At the r2SCAN+D3(BJ)-ATM level, CdSe [P42/mnm] (remark: without LO-TO splitting) shows an ω_max(Γ) of 196 cm⁻¹.
According to PET-OMAD-S (machine-learned potential), Ge5SSe3Te [R3m] (+1% biaxial strain in the (0001) plane) (remark: without LO-TO splitting) has an ω_max(Γ) of 236 cm⁻¹.
At the PBEsol level, La2CaO4 [Fd-3m, cubic] (remark: without LO-TO splitting) shows an ω_max(Γ) of 478 cm⁻¹.
At the r2SCAN level, L21 InPd2Mn (biaxially strained by -0.75% in the (001) plane) (remark: without LO-TO splitting) shows an ω_max(Γ) of 184 cm⁻¹.
According to HSE06, LiFeI4 [I-4] (remark: not the ground state; without LO-TO splitting) has an ω_max(Γ) of 266 cm⁻¹.
According to PET-OMat-S+D3(BJ) (machine-learned potential), NaH2N [P-421m] (-0.5% biaxial strain in the (001) plane) (remark: without LO-TO splitting) has an ω_max(Γ) of 3302 cm⁻¹. In experiments on unstrained NaH2N (Fddd), the highest zone-centre phonon is 3261 cm⁻¹ (powder, 295 K, Raman spectroscopy).
According to r2SCAN, LuSb2O4Cl [P4/mmm, tetragonal] (biaxially strained by +0.8% in the (100) plane) (remark: without LO-TO splitting) has an ω_max(Γ) of 572 cm⁻¹.
At the PET-OMAD-S (machine-learned potential) level, AlLi3P2 [Ibam, orthorhombic] (remark: without LO-TO splitting) shows an ω_max(Γ) of 515 cm⁻¹.
According to HSE06, HfMgF6 [R-3, rhombohedral] (at the lattice parameters of MgTiF6) (remark: without LO-TO splitting) has an ω_max(Γ) of 666 cm⁻¹.
At the PBEsol level, ordered Ge0.625Si0.375 [R3m, rhombohedral] (uniaxial strain ∥ [11-20]: +1.2%) (remark: without LO-TO splitting) shows an ω_max(Γ) of 400 cm⁻¹.
At the r2SCAN level, B2NP [Pmc21, orthorhombic] (biaxially strained by +3.6% in the (001) plane) (remark: without LO-TO splitting) shows an ω_max(Γ) of 894 cm⁻¹.
At the PBEsol level, PbZnAg2S4 [I-4, tetragonal] (biaxially strained by -1.5% in the (001) plane) (remark: without LO-TO splitting) shows an ω_max(Γ) of 298 cm⁻¹.